Pb3SiGe4 (P-43m) was studied in DFT (LDA), where its formation energy from the elements equals 0.25 eV/atom.
MgLi2 (Fd-3m) (-1% biaxial strain in the (001) plane) was studied in DFT (LDA), where its wavenumber of the lowest-lying optical phonon at the Brillouin zone centre (negative if imaginary) equals 94.84 cm^-1.
hcp Ag (P63/mmc) (-0.75% biaxial strain in the (11-20) plane) was studied in DFT-r2SCAN, where its cell length a equals 2.899 angstrom, its mass density equals 10.39 g/cm^3 and its εzz (z normal to the (11-20) plane) equals 0.755 %. Experiment gives unstrained Ag (Fm-3m) a density of 10.5 g/cm³ (pure). Experiment gives unstrained Ag (P63/mmc) a = 2.93, c = 4.79 Å (diffraction).
Within DFT-PBE, Ru2Co2PtAl5 (P4mm) (uniaxially strained by +1.2% along [001]) is found to have a cell volume per atom of 13.1 Å³/atom.
rutile ruthenia was studied in DFT-PBE, where its N(E) within ~0.2 eV of EF equals 0.606 states/eV per atom.
Li2GaAlO4 (C2/m) (+3% isotropic strain within the (010) plane) was studied in DFT-PBEsol, where its reciprocal of the direction-averaged inverse hole effective mass equals 1.125 mₑ, its strain-induced change in total energy equals 13.27 meV per atom and its average in-plane stress (tensile positive) equals 8.378 GPa.
Within MACE-MPA-0 (machine-learned potential), ScAu2FeO4 (P-3m1) (remark: not the ground state) is found to have a GH of 41.49 GPa, a Young's modulus (Voigt–Reuss–Hill average) of 112.5 GPa, a C11 of 174.7 GPa, a C12 of 77.26 GPa, a C13 of 96.47 GPa and a C33 of 344.9 GPa.
cadmium thiogallate (CdGa2S4) (uniaxially strained by +3% along [100]) was studied in HSE06@PBE, where its computed minimum direct energy gap equals 3.086 eV. As measured, unstrained CdGa2S4 (thiogallate, I-4) has a smallest direct gap of 3.25 eV (300 K, forbidden transition, optical).
Within DFT-PBEsol, InAl4P5 (R3m) (+1% uniaxial strain along [0001]) is found to have a cell volume per atom of 21.5 Å³/atom.
YLuAl2O6 (P-3m1) was studied in DFT-PBE, where its formation energy from the elements equals -3.26 eV/atom.
SnGe7Si4 (P3m1) (+2% isotropic strain within the (0001) plane) was studied in BLYP, where its computed bandgap energy equals 0.00 eV.
Within EAM (force field), MgAg2 (Immm) (uniaxially strained by -2.25% along [001]) (remark: doubtful: it relaxed to a cell whose proportions differ from the given one's by over 8%; without LO-TO splitting) is found to have a highest-frequency Γ mode without LO–TO splitting of 274 cm^-1.